{"compound": "Ni3 Sn1", "space_group": "P63/mmc, No. 194", "system": "+2% [11-20] uniaxial strain", "method": "PET-MAD-S 1.6 (machine-learned potential)", "energy relative to the unstrained cell [meV/atom]": 2.653, "uniaxial stress, positive in tension [GPa]": 3.273}
{"compound": "ordered InAs0.875Sb0.125", "space_group": "P-4m2, No. 115", "method": "DFT-r2SCAN", "shear modulus (Hill average) [GPa]": 26.94, "Young's modulus (Hill average) [GPa]": 69.41, "elastic constant C11 [GPa]": 95.82, "elastic constant C12 [GPa]": 25.64, "elastic constant C13 [GPa]": 42.72, "elastic constant C33 [GPa]": 77.71}
{"compound": "Al1 Cu1 Ir1", "space_group": "Imma, No. 74", "method": "DFT-PBEsol", "formation energy [eV/atom]": -0.23}
{"compound": "Ir1 Mo4 Ni2 Rh1", "space_group": "P4/mmm, No. 123", "method": "DFT-PBEsol", "formation energy [eV/atom]": -0.11}
{"compound": "CsGeO6Cl", "space_group": "P312", "system": "-1.6% uniaxial strain along [11-20]", "method": "DFT-r2SCAN", "remark": "doubtful", "hole mass (harmonic mean over directions) [m_e]": 5.187}
{"compound": "Al4 As1 B2 N4 P1", "space_group": "Cm, No. 8", "system": "same cell size and shape as Ga4B2N4AsP", "method": "r2SCAN+D3(BJ)-ATM", "electron effective mass [m_e]": 0.33}
{"compound": "Bi2 O6 Sr1", "space_group": "P-31m, No. 162", "method": "MS-PBEl", "hole mass (harmonic mean over directions) [m_e]": 4.317}
{"compound": "Ge1 Mg2 O4", "space_group": "P-3m1, No. 164", "method": "rigid-ion Morse (force field)", "elastic constant C44 [GPa]": 53.79, "Poisson's ratio (Hill average)": 0.307, "longitudinal speed of sound in a polycrystal [km/s]": 6.684, "transverse speed of sound in a polycrystal [km/s]": 3.529, "elastic Debye temperature [K]": 521.8, "lab value": "Ge1 Mg2 O4 (Pnma): transverse speed of sound = 4.22 km/s (polycrystal, 98.3% dense, 293 K, ultrasonic); Ge1 Mg2 O4 (olivine structure, Pnma): longitudinal speed of sound = 7.31 km/s (polycrystal, bulk density 4.038 g/cm3)"}
{"compound": "Mo1 S2 Se2 V1", "space_group": "R3m, No. 160", "system": "(0001) in-plane biaxial strain of -1.6%", "method": "rev-vdW-DF2", "volume [Å³/atom]": 18.4}
{"compound": "ordered Hf0.125Ti0.875O2", "space_group": "P1, No. 1", "system": "-1% [001] uniaxial strain", "method": "GFN1-xTB (tight binding)", "calculated band gap [eV]": 2.00}
{"compound": "β-acetonitrile (C2H3N)", "space_group": "Cmc21, No. 36", "method": "M06", "calculated smallest direct gap [eV]": 9.169}
{"compound": "Ga1 Mn1 Pt2", "space_group": "Fm-3m, No. 225", "method": "AM05", "remark": "doubtful: it includes the strain energy of another functional's geometry", "formation energy [eV/atom]": -0.42}